{"formula": "PdRaCl6", "sg": "R-3m, rhombohedral", "xc": "r²SCAN+rVV10", "formation energy from the elements [eV per atom]": -1.48}
{"formula": "AlScCs2C4O12", "sg": "P-1, triclinic", "xc": "SevenNet-0 (machine-learned potential)", "average volume per atom [Å3/atom]": 14.8}
{"formula": "Ba4NiAu", "sg": "C2/m", "xc": "MACE-MPA-0 (machine-learned potential)", "GH [GPa]": 6.09, "isotropic Young's modulus in the Voigt–Reuss–Hill (VRH) scheme [GPa]": 15.46, "Poisson's ratio (Hill)": 0.269, "vL (polycrystal) [km/s]": 2.028, "polycrystalline transverse sound velocity [km/s]": 1.141, "Debye temperature from elastic wave velocities [K]": 104.3}
{"formula": "Fe5Co2Ni5", "sg": "C2/m", "case": "+3.38% shear strain between [010] and [001]", "xc": "DFT-PBEsol", "magnetization M [μB/atom]": 1.60}
{"formula": "GeSi6C", "sg": "Amm2, orthorhombic", "xc": "DFT-r2SCAN", "formation energy from the elements [eV per atom]": 0.22}
{"formula": "Ba2HgMoO6", "sg": "Fm-3m", "xc": "DFT-r2SCAN", "remark": "doubtful: two programs disagree under PBEsol", "median ħω of optical transitions [eV]": 5.987}
{"formula": "RuCu3Al3", "sg": "R3m", "case": "-1% uniaxial strain along [11-20]", "xc": "AM05", "DOS near EF (about ±0.2 eV) [states/eV per atom]": 0.552}
{"formula": "AuK2Rb3Sb2", "sg": "R-3m, rhombohedral", "xc": "PET-OMAD-S (machine-learned potential)", "average volume per atom [Å3/atom]": 37.5}
{"formula": "Ni6BBi2", "sg": "Fm-3m, cubic", "xc": "DFT-r2SCAN", "compression modulus [GPa]": 148}
{"formula": "cubic CsPbCl3", "sg": "Pm-3m", "case": "+1% biaxial strain in the (001) plane", "xc": "vdW-DF-C09", "average volume per atom [Å3/atom]": 36.0, "measured": "unstrained CsPbCl3 (Pm-3m): volume 35.22 Å³/atom (diffraction)"}
{"formula": "Ti2Si2MoC5", "sg": "P3m1, trigonal", "case": "P3m1 ordering, 12% unlike pairs", "xc": "DFT-HSE06", "remark": "doubtful: it includes the strain energy of another functional's geometry", "formation energy from the elements [eV per atom]": 0.01}
{"formula": "MgRb2Br2Cl2", "sg": "I4/mmm, tetragonal", "xc": "DFT-r2SCAN", "reciprocal of the direction-averaged inverse hole effective mass [m0]": 1.962}
{"formula": "SnTaTi2", "sg": "P4_2/mmc, tetragonal", "case": "+2% biaxial strain in (001), no Poisson relaxation", "xc": "DFT-HSE06", "calculated Eg [eV]": 0.00}
{"formula": "C4Cl4S3", "sg": "P-1, triclinic", "xc": "DFT (LDA)", "CBM effective mass [m0]": 2.00}
{"formula": "CoRh4Si2", "sg": "R-3m, rhombohedral", "case": "↑↑ spin arrangement", "xc": "DFT-HSE06", "largest single-site spin moment (m_max) [μ_B]": 2.245}
{"formula": "In3Sc4N7", "sg": "I4/mmm, tetragonal", "case": "I4/mmm ordering, 38% unlike pairs", "xc": "DFT-PBEsol", "formation energy from the elements [eV per atom]": -1.10}
{"formula": "ZrTiO4", "sg": "Pmmm", "xc": "r²SCAN+rVV10", "calculated Eg [eV]": 2.28, "measured": "ZrTiO4 (alloy, Pbcn): band gap 3.65 eV (diffuse reflectance at room temperature)"}
{"formula": "SrSiF6", "sg": "R-3, rhombohedral", "xc": "optPBE-vdW", "formation energy from the elements [eV per atom]": -3.63}
{"formula": "TiAu2K2Te4", "sg": "C222, orthorhombic", "xc": "PET-MAD-S 1.6 (machine-learned potential)", "average volume per atom [Å3/atom]": 31.2}
{"formula": "Ir4Ru2NbTa", "sg": "Pmm2, orthorhombic", "xc": "DFT-PBEsol", "calculated Eg [eV]": 0.00}
{"formula": "Al5NAs2Sb2", "sg": "R3m, rhombohedral", "xc": "MS1", "DOS near EF (about ±0.2 eV) [states/eV per atom]": 0.094}
{"formula": "RhLa3Se2", "sg": "I4/mmm, tetragonal", "xc": "PET-OMat-S (machine-learned potential)", "second-order elastic constant C44 [GPa]": 22.28, "Poisson's ratio (Hill)": 0.306, "vL (polycrystal) [km/s]": 3.899, "polycrystalline transverse sound velocity [km/s]": 2.061, "Debye temperature from elastic wave velocities [K]": 225.7}
{"formula": "Cu2Pt2Co", "sg": "P-3m1, trigonal", "xc": "MACE-MPA-0 (machine-learned potential)", "min. optical phonon freq. at Γ (imag. as negative) [cm⁻¹]": 50.75}
{"formula": "Ti2Sr2Sb2OF2", "sg": "I4/mmm, tetragonal", "case": "+0.75% (001) biaxial strain", "xc": "DFT-PBEsol", "remark": "without LO-TO splitting", "highest-frequency Γ mode without LO–TO splitting [cm⁻¹]": 472}